DFT results

DFT-r2SCAN run on CuMnRh₂F₁₂ (copper manganese rhodium fluoride) [P1̄] (remark: not the ground state) finished: net magnetic moment μ = 0.26 μB per atom
DFT-PBEsol run on intermetallic Pt₂NiCu₃ [P3̄m1], -2% equibiaxial strain in (0001) finished: net magnetic moment μ = 0.14 μB per atom
WC run on HfCo₅NiGe₆ (hafnium cobalt nickel germanide) [Cmm2] (remark: doubtful: the result may owe much to the strain of another method's geometry) finished: net magnetic moment μ = 0.04 μB per atom
DFT-PBE run on MgOsO₃ (magnesium osmium oxide) [R3̄] finished: net magnetic moment μ = 0.20 μB per atom
DFT-PBEsol run on intermetallic MnFeNi₂ [P4/mmm], biaxially strained by -3% in the (001) plane, cell otherwise fixed finished: net magnetic moment μ = 0.00 μB per atom
DFT-PBEsol run on Bi₂MnAlO₆ (bismuth manganese aluminum oxide) [R3] finished: net magnetic moment μ = 0.40 μB per atom
PBE+U run on ScVO₂F₂ [C2/c] finished: net magnetic moment μ = 0.33 μB per atom
DFT-PBE run on CrSe2 [P-3m1] finished: net magnetic moment μ = 0.74 μB per atom
WC run on intermetallic Co₂PdPtCu₄ [P4mm], +1.5% equibiaxial strain in (001) finished: net magnetic moment μ = 0.51 μB per atom
PBE+U run on Li₂CoOF₂ [P4/nmm] finished: net magnetic moment μ = 0.00 μB per atom
DFT-PBEsol run on Mn₂SSe [C222], +1.12% shear deformation between [001] and [100] finished: net magnetic moment μ = 0.00 μB per atom
DFT-PBEsol run on MnCoNi6 [P4/mmm], +2% uniaxial strain along [001], other dimensions held finished: net magnetic moment μ = 1.09 μB per atom
LDA+U run on AsFe2SbO6 [R3m] (remark: not the ground state) finished: net magnetic moment μ = 1.00 μB per atom
DFT-PBE run on B2 MnRh finished: net magnetic moment μ = 2.01 μB per atom
DFT (LDA) run on NiCrO4 [Cmcm], +1.6% biaxial strain in the (001) plane, other dimensions held finished: net magnetic moment μ = 0.26 μB per atom
DFT-PBE run on intermetallic FeRhNi₂ [Pmm2], in the FeCoNi₂ lattice finished: net magnetic moment μ = 1.14 μB per atom
AM05 run on rutile VO₂ finished: net magnetic moment μ = 0.33 μB per atom
DFT-PBEsol run on CuFeSe2 [P3m1], +1.5% biaxial strain in the (0001) plane, other dimensions held finished: net magnetic moment μ = 0.96 μB per atom
DFT-PBE run on CoPd [P-6m2], on the lattice of CoAg finished: net magnetic moment μ = 1.16 μB per atom; vs lab value: unstrained CoPd (alloy, Fm-3m): saturation moment per atom = 1.165 μB (magnetic induction)
DFT-HSE06 run on Mg₃FeF₈ (magnesium iron fluoride) [Cmmm], +5.4% shear deformation between [010] and [100] finished: net magnetic moment μ = 0.33 μB per atom
DFT-PBE run on SnVS2Se2 [P-3m1] finished: net magnetic moment μ = 0.17 μB per atom
DFT-PBEsol run on Mn₅O₈ (manganese oxide) [C2/m], +2% equibiaxial strain in (001) (remark: doubtful: this method may have relaxed the cell to another structure than the given one) finished: net magnetic moment μ = 0.08 μB per atom
DFT-PBEsol run on Li₂MnF₆ (lithium manganese fluoride) [P3̄1m] finished: net magnetic moment μ = 0.33 μB per atom
DFT (LDA) run on cubic perovskite BaFeO₃ finished: net magnetic moment μ = 0.69 μB per atom; vs lab value: saturation moment per atom = 0.7 μB (cubic perovskite, powder, in a saturating field, magnetisation)
DFT-PBE run on intermetallic Co₆Pd [C2/m] finished: net magnetic moment μ = 1.48 μB per atom
RPBE run on La₂ScTiO₆ (lanthanum scandium titanium oxide) [P4/mmm], under 4 GPa pressure (remark: doubtful) finished: net magnetic moment μ = 0.06 μB per atom
DFT-PBE run on intermetallic MnFePb₄ [I422] finished: net magnetic moment μ = 0.90 μB per atom
DFT (LDA) run on CrMnS₂ (chromium manganese sulfide) [P4/mmm] finished: net magnetic moment μ = 1.68 μB per atom
revTPSS run on intermetallic Ti₂Co₃Ag [R3̄m] (remark: doubtful) finished: net magnetic moment μ = 0.43 μB per atom
vdW-DF-C09 run on Mo3Co [P4/mmm], on the lattice of Fe3Co finished: net magnetic moment μ = 0.16 μB per atom
PBE+U run on Gd₂La₂Ni₃O₁₀ (gadolinium lanthanum nickel oxide) [I4/mmm] finished: net magnetic moment μ = 1.06 μB per atom
LAK run on Li₂MgMn₃O₈ (lithium magnesium manganese oxide) [R3̄m], -2.4% equibiaxial strain in (0001) finished: net magnetic moment μ = 0.64 μB per atom; vs lab value: Li2MgMn3O8 (P4332): net moment = 0.643 μB/atom (roughly, at 1.8 K, by magnetisation measurements, on a polycrystal)